Computed values

Compound  Symmetry  Case  Functional  Result  observed
trigonal NbMo2 (10-10)  P-3m1  d_slab = 3.9 Å  r²SCAN  specific surface energy 2.93 J/m^2  -
tetragonal SrCa2Au3 (101)  P4/mmm  d_slab = 10.3 Å  r2SCAN+SOC  specific surface energy 0.86 J/m^2  -
tetragonal Sr2Cu2ZnO2Se2  I4/mmm  -  HSE06  cell length a 4.063 Å; lattice parameter c 18.50 Å; density 6.063 g/cc; average nearest-neighbor distance 2.375 Å; minimum interatomic distance 2.031 Å  a = 4.056, c = 18.273 Å (tetragonal Sr2Mn3Sb2O2 type, 100 K, single crystal X-ray diffraction)
orthorhombic SrAu2SnS4 (010)  I222  d_slab = 15.2 Å  r²SCAN  ionisation energy 5.69 eV  -